- Ca4RhZn [F-43m, no. 216]: r²SCAN G 15 GPa, Young's modulus 39 GPa
- CaYCu3 [Cmcm, no. 63]: r²SCAN density ρ 5.18 g/cc, energy relative to competing phases 29 meV atom⁻¹, cohesive energy 3.74 eV atom⁻¹, N(EF) 0.64 per eV per atom
- CaAl2O4 [P4122]: r²SCAN cell volume per atom 10.5 A^3/atom [experiment: CaAl2O4 (P21/c): volume = 12.73 Å³/atom (diffraction)]
- KPb31Se32 [Pm-3m, no. 221]: r2SCAN+rVV10 compression modulus 54 GPa
- KMg5Sn2 [R-3m, no. 166]: r²SCAN density ρ 3.00 g/cc, energy relative to competing phases 56 meV atom⁻¹, cohesive energy 2.14 eV atom⁻¹, N(EF) 0.35 per eV per atom
- RuGa15Bi8P8 [P1, no. 1], (11-1) slab: r²SCAN surface energy σ 0.63 J/m2
- Fe3Ga2Si4 [Cmcm, no. 63]: r²SCAN G 117 GPa, Young's modulus 290 GPa
- GaAl3As4 [P-43m]: the study of doping limits (r2SCAN, against HSE06's band edges) CBM energy minus n-type Fermi-level pinning energy -0.43 eV, p-type Fermi-level pinning energy above the valence-band maximum -0.38 eV
- Cu3In2GaSe6 [C2, no. 5], point defect Pt_Cu: r2SCAN, against HSE06's band edges donor ionisation energy (EC − ED) 0.52 eV, trap depth of the deepest defect level, relative to the nearest band edge 0.43 eV, defect luminescence band maximum 0.29 eV, classical capture barrier 0.09 eV
- BaMg2O3 [Immm, no. 71]: r2SCAN, averaged at 300 K, over all directions average effective mass of holes 1.16 m_e
- Ni3PtGe4 [P21/m], (210) surface, no spin: r²SCAN surface energy σ 1.33 J/m2
- Mg16S15I [I-43m, no. 217]: r2SCANh computed band-gap energy 0.00 eV
- clinopyroxene CaZnGe2O6: DD-r2SCANH with spin-orbit coupling lowest direct band-to-band transition energy minus band gap in DD-r2SCANH 0.15 eV
- Cu2MgSiSe3S [Pmn2_1, no. 31]: HSE06 computed band-gap energy 2.46 eV
- chalcopyrite ZnSiAs2 [I-42d]: the study of doping limits (r2SCAN+rVV10, against HSE06's band edges) CBM energy minus n-type Fermi-level pinning energy 0.39 eV, p-type Fermi-level pinning energy above the valence-band maximum -0.40 eV
- ZrTeS [P3m1, no. 156]: r2SCAN+rVV10 exfoliation energy (E_exf) 18.4 meV/Å², isolated-layer ionization energy IE (work function if metallic) 4.938 eV, isolated-layer net areal moment density m/A 0 μB per nm², computed monolayer Eg,dir − Eg 0.39 eV, computed Eg(monolayer) − Eg(bulk) 0.16 eV
- Cd8Ga7SbP8S8 [P1, no. 1]: r²SCAN electronic dielectric permittivity εel (r2SCAN meta-GGA) 8.22
- AgBi11In20Se48 [P1, no. 1]: HSE06 computed band-gap energy 1.84 eV
- Zr2TaSi2 [P4/mbm, no. 127]: isotropic Eliashberg theory in r2SCAN r2SCAN-based critical temperature within the isotropic Migdal–Eliashberg formalism 0.0 K
- CaHfSb2 [R-3m]: r²SCAN formation energy -0.91 eV atom⁻¹
- KNdPdO3 [C2/m], (001) surface: r²SCAN surface energy σ 0.45 J/m2
- ZnInSiAs3 [Cm, no. 8]: HSE06 computed band-gap energy 0.73 eV
- zirconium monotelluride (ZrTe) [P-6m2, no. 187]: r2SCAN+rVV10 density ρ 7.57 g/cc, energy relative to competing phases -52 meV atom⁻¹, cohesive energy 5.32 eV atom⁻¹, N(EF) 0.12 per eV per atom
- GdFe2GeC [Cmcm, no. 63], (110) slab: r²SCAN E_vac − EF 2.84 eV
- Ni5Zn [Cmmm, no. 65], (111) slab: r²SCAN E_vac − EF 4.39 eV
- TiZn2Al [P4/mmm, no. 123]: r²SCAN total magnetic moment per atom 0.00 μ_B/atom
- BaAg2SiTe4 [I222]: r²SCAN cell volume per atom 32.6 A^3/atom
- CuBe2GaSe4 [I-4, no. 82], elements: metals: r2SCAN+rVV10 formation energy of the most stable exchange antisite pair 0.33 eV
- RaPd2P4 [I4/mmm], (211) surface: r²SCAN (remark: on (211), S next to Ra, H to P) H2S dissociation barrier relative to the adsorbed molecule at the r2SCAN level 0.31 eV, r2SCAN dissociative adsorption energy of H2S (adjacent fragments) -0.17 eV, r²SCAN transition state energy for dissociative chemisorption of H2S -0.173 eV
- BaIr2 [P6/mmm]: r²SCAN computed band-gap energy 0.00 eV
- Er2Co2Sn [Immm, no. 71]: r²SCAN formation energy -0.39 eV atom⁻¹
- BaY2Si2O7F2 [P-1, no. 2]: r²SCAN formation energy -3.67 eV atom⁻¹